DFT results

HSE predicts that Pb2WO5 [C2/m] has a calculated electronic band gap of 4.21 eV. As measured, it has a band gap of 3.9 eV (powder, UV/Vis reflectance absorption edge).
HSE predicts that Hg3Te2Br2 [I213] has a calculated electronic band gap of 2.55 eV. In the lab, it shows a band gap of 2.5 eV.
r²SCANh predicts that Sc3Al5O12 [Ia-3d] has a calculated electronic band gap of 5.51 eV.
r²SCANh predicts that In2MoO6 [P42/mnm] has a calculated electronic band gap of 2.18 eV.
DD-RSH-CAM with spin-orbit coupling predicts that Mg3ZnS4 [P-43m] has a calculated electronic band gap of 5.07 eV.
DD-r²SCANH gives β-Si3N4 [P63/m] a calculated electronic band gap of 6.97 eV. In the lab, Si3N4 (amorphous) shows a band gap of 5.0 eV (stoichiometric).
HSE predicts that Ca2V2O7 [C2/m] has a calculated electronic band gap of 4.78 eV. In experiments on Ca2V2O7 (P-1), the band gap is 2.67 eV (powder, UV-visible absorption edge).
HSE predicts that ScSbSe3 [R3m] has a calculated electronic band gap of 1.24 eV.
r²SCAN predicts that ZrMoSi [Pnma] has a calculated electronic band gap of 0.00 eV.
HSE predicts that ThTaN3 [Pnma] has a calculated electronic band gap of 1.53 eV.
HSE gives cubic CaGeO3 perovskite [Pm-3m] a calculated electronic band gap of 2.79 eV.
HSE predicts that K2Zn3SiAs4 [C222] has a calculated electronic band gap of 0.97 eV.